Task: estimate the G0W0 with spin-orbit coupling result for TlV3O8 in P2_1/m, no. 11.
Answer: calculated VBM–CBM gap 3.44 eV

Q: What does r²SCAN give for the (310) surface of Lu2Au2Sn in P4/mbm?
A: The surface energy per unit area is 1.15 J m-2.

Task: estimate the HSE result for Ba3GeO5 in I4/mcm, no. 140.
Answer: calculated E_g^dir 4.58 eV, calculated E_g^SOC 4.56 eV, mass per unit volume 6.02 g/cc and energy relative to competing phases 6 meV atom⁻¹
In experiments on Ba3GeO5 (tetragonal), the density is 5.79 g/cm³.

Q: What does r2SCAN+rVV10 give for scrutinyite-type stannic oxide?
A: The calculated E_g^dir is 2.13 eV.
Measurements on SnO2 (Pbcn) find a band gap of 3.74 eV (film, optical transmission).